At the r2SCAN0 level, GeSi3 (Cmcm) shows a computed lowest direct bandgap of 1.954 eV.
According to HSE06+D3(BJ), TiPtS2Se2 (P3m1) (-2% uniaxial strain along [1-100]) has a computed lowest direct bandgap of 0.498 eV, a strain-induced change in total energy of 3.376 meV per atom and a longitudinal stress in uniaxial tension (+) or compression (−) of -2.797 GPa.
According to DFT (r2SCAN), Pb4SnSe3Te2 (R3m) has a computed lowest direct bandgap of 0.577 eV.
At the GW (G0W0@PBEsol) level, ScCu3Al2O6 (P-3m1, #164) shows a computed lowest direct bandgap of 3.395 eV.
At the DFT (r2SCAN) level, Sc3InN4 (P4/mmm, #123) (+0.5% uniaxial deformation along [001]) shows a computed lowest direct bandgap of 0.733 eV.
According to hybrid DFT (HSE06), NaAg2InCl6 (R3, #146) ((0001) in-plane biaxial strain of -3%) has a computed lowest direct bandgap of 3.264 eV.
According to HSE06+D3(BJ), Al2IBr (C2/m, #12) (in the Ga2IBr lattice) has a computed lowest direct bandgap of 1.297 eV.
According to PBEsol0, AgTlGeSe4 (I-4) (on the lattice of AgInGeSe4) has a computed lowest direct bandgap of 1.677 eV.
At the DD-r2SCANH level, Na2SrPbI6 (R3, #146) shows a computed lowest direct bandgap of 5.247 eV.
At the hybrid DFT (HSE06) level, InGa2P3 (P3m1, #156) ((0001) in-plane biaxial strain of +1.6%) shows a computed lowest direct bandgap of 1.739 eV.
At the DD-RSH-CAM level, SrHfO3 (R3c, #161) (in the SrTiO3 lattice) shows a computed lowest direct bandgap of 7.598 eV. When SrHfO3 (Pnma) is measured, the band gap is 6.1 eV (film, spectroscopic ellipsometry).
At the GW (G0W0@r2SCAN) level, IrSF (P3m1, #156) shows a computed lowest direct bandgap of 3.076 eV.
According to rVV10, BiRhBr6 (C2, #5) has a computed lowest direct bandgap of 1.180 eV.
At the hybrid DFT (HSE06) level, Na2ZnO2 (I4/mmm, #139) shows a computed lowest direct bandgap of 3.340 eV.
According to hybrid DFT (HSE06), Mg4ZnO5 (Immm) (-2% biaxial strain in the (010) plane) has a computed lowest direct bandgap of 5.654 eV.
According to rev-vdW-DF2, TiSnPtS6 (P3m1, #156) (shear strain of +1.8% between the [1-100] and [11-20] directions) has a computed lowest direct bandgap of 0.419 eV.
At the DD-r2SCANH level, RbKSe (F-43m, #216) shows a computed lowest direct bandgap of 4.125 eV.
According to hybrid DFT (HSE06), SrCoO6I (P312, #149) has a computed lowest direct bandgap of 4.403 eV.
According to PBEsol0+SOC, Si5GeSn4 (I-4m2, #119) (at 8 GPa) has a computed lowest direct bandgap of 1.154 eV.
According to rVV10, B4P3N (Imm2, #44) ((010) in-plane biaxial strain of +3%) has a computed lowest direct bandgap of 0.708 eV.
At the WC level, InGa3Al2N6 (Pmm2) shows a computed lowest direct bandgap of 1.489 eV.
At the hybrid DFT (HSE06) level, Ga2BP3 (Imm2, #44) shows a computed lowest direct bandgap of 1.924 eV and a directionally averaged hole effective mass (harmonic mean) of 0.256 m₀.
According to r2SCAN+SOC, LaScTa2O8 (C2) (-3% biaxial strain in the (100) plane) has a computed lowest direct bandgap of 4.239 eV.
According to hybrid DFT (HSE06), AlPS2Se2 (C2, #5) has a computed lowest direct bandgap of 2.783 eV.